Crystal & Space group & experimental value & Method & Volume [Å³ per atom] \\
\hline
F$_{2}$Hg$_{3}$Se$_{2}$ & No. 199 & - & HSE06+D3 & 20.6 \\
orthorhombic barium chloride & No. 62 & volume 29.24 Å³/atom (diffraction) & DFT (r2SCAN) & 29.6 \\
CsFe$_{2}$P$_{2}$ & No. 139 & - & DFT (PBE) & 20.8 \\
Cs2Mn4Sb3H & Amm2 & - & r²SCAN+rVV10 & 29.5 \\
B$_{3}$CCeN$_{3}$ & No. 190 & - & DFT (PBE) & 9.2 \\
titanite-type CaO$_{5}$Si$_{2}$ & - & volume 10.00 Å³/atom (diffraction) & hybrid DFT (HSE06) & 10.1 \\
CdCr$_{5}$S$_{8}$ & No. 119 & - & DFT (r2SCAN) & 18.8 \\
ferric phosphate & No. 21 & FePO4 (P3121): volume 13.73 Å³/atom (diffraction) & DFT (r2SCAN) & 24.6 \\